[PET-MAD-S 1.6 (machine-learned potential)] ordered Ga0.5Al0.5Bi (P-4m2): second-order elastic constant C44 = 31.00 GPa, Poisson's ratio (Hill) = 0.272, polycrystalline longitudinal sound velocity = 3.361 km s⁻¹, speed of sound (shear waves, polycrystal) = 1.882 km s⁻¹, elastic-constant Debye temperature T_D = 195.9 K
[DFT-PBEsol] MgS (P63mc), -1.5% biaxial strain in the (0001) plane: strain component in the direction normal to (0001) = 1.307 %
[DFT-PBE] La2NiSnO6 (P21/c), +1.5% biaxial strain in the (001) plane: net spin moment = 0.20 μ_B/atom
[DFT-r2SCAN] manganese metagermanate ilmenite, at 5 GPa: net spin moment = 0.00 μ_B/atom
[DFT-PBE] Ti2CdSi (Pmmm), +5.4% shear strain between [010] and [100]: calculated VBM–CBM gap = 0.00 eV
[PET-OMAD-S (machine-learned potential)] Pt3Hg (Pm-3m), -0.8% biaxial strain in the (111) plane: atomic volume = 15.9 Å3/atom
[DFT-PBEsol] ordered Mg0.5Zn0.5O (Cm), -0.5% biaxial strain in the (010) plane: effective mass of electrons = 0.26 m_e
[HSE06@PBE] CsTlBrF2 (Imm2): calculated E_g^dir = 3.559 eV
[rigid-ion Morse (force field)] ZrGeO4 (I41/a): atomic volume = 10.5 Å3/atom [lab value: volume 10.41 Å³/atom (diffraction)]
[MACE-MPA-0 (machine-learned potential)] Zn6S2Se3Te (P3m1): arithmetic mean of the Voigt and Reuss shear moduli = 23.80 GPa, E_Hill = 62.59 GPa, second-order elastic constant C11 = 88.62 GPa, second-order elastic constant C12 = 43.37 GPa, second-order elastic constant C13 = 33.13 GPa, second-order elastic constant C33 = 111.8 GPa
[MACE-MPA-0 (machine-learned potential)] Zr2Ag (I4/mmm), +2% uniaxial strain along [100]: atomic volume = 21.6 Å3/atom [lab value: unstrained Zr2Ag (I4/mmm): volume 21.08 Å³/atom (diffraction)]
[DFT-PBE] Ga3AlO6 (Cm), +4.5% shear strain between [100] and [010]: calculated E_g^dir = 2.445 eV [lab value: Al0.5Ga1.5O3 (alloy, monoclinic beta, C2/m): band gap 5.15 eV (film, XPS energy loss onset)]
[DFT (LDA)] cubic SrTiO3 (Pm-3m): heat of formation = -3.59 eV per atom [lab value: formation enthalpy -1672.4 kJ/mol (298 K)]
[optB88-vdW] MgAg2SiS4 (Aem2) (remark: doubtful: it includes the strain energy of another functional's geometry): heat of formation = -0.77 eV per atom
[PW91] Co2ZrSi6 (Immm): heat of formation = -0.37 eV per atom
[DFT-PBE] Co3Sn2 (R-3m), +3% biaxial strain in the (0001) plane (remark: doubtful): atomic volume = 16.3 Å3/atom